| Crystal | Symmetry | System | Theory | Remark | Atomic volume [Å3/atom] | measured |
|---|---|---|---|---|---|---|
| TaS2 | Fmm2 | - | vdW-DF-cx | - | 19.2 | TaS2 (P63/mmc): volume = 19.18 Å³/atom (diffraction) |
| LuCaSi2 | Amm2, No. 38 | - | PET-OMat-S (machine-learned potential) | - | 21.6 | - |
| c-hafnium(IV) nitride | - | under uniaxial strain of -1.2% in the [111] direction | HISS | - | 10.6 | unstrained Hf3N4 (I-43d): volume = 10.75 Å³/atom (diffraction) |
| Ga2Ir | Fm-3m, No. 225 | - | PET-MAD-S 1.6 (machine-learned potential) | - | 17.2 | Ga2Ir (Cmcm): volume = 15.32 Å³/atom (diffraction) |
| ordered Sr0.5Ca0.5O | R-3m, No. 166 | -2% (0001) biaxial strain | PET-OMat-S+D3(BJ) (machine-learned potential) | - | 15.0 | - |
| Cu11Ir | P-62m, No. 189 | +3% (11-20) biaxial strain | GGA-PBEsol | - | 12.0 | - |
| AgInSe2 (silver indium selenide) | P1, No. 1 | - | MACE-MPA-0 (machine-learned potential) | - | 29.2 | AgInSe2 (I-42d): volume = 27.00 Å³/atom (diffraction) |
| BiGa2SbO8 | Immm, No. 71 | - | GGA-PBEsol | - | 11.4 | - |
| AlN | Fm-3m | +0.75% uniaxial strain along [001] | MEAM (force field) | - | 8.6 | unstrained AlN (P63mc): volume = 10.43 Å³/atom (diffraction) |
| ordered Ag4Al1.5Ga1.5 | Pm, No. 6 | Pm atomic arrangement with 42% mixed pairs | PET-OMat-S (machine-learned potential) | - | 17.4 | - |
| RuMo7 | Im-3m, No. 229 | - | LDA | - | 14.9 | - |
| C11H20N2O3 | P1 | - | rVV10 | doubtful: the cell isn't fully relaxed | 8.2 | volume = 8.64 Å³/atom (298 K, diffraction) |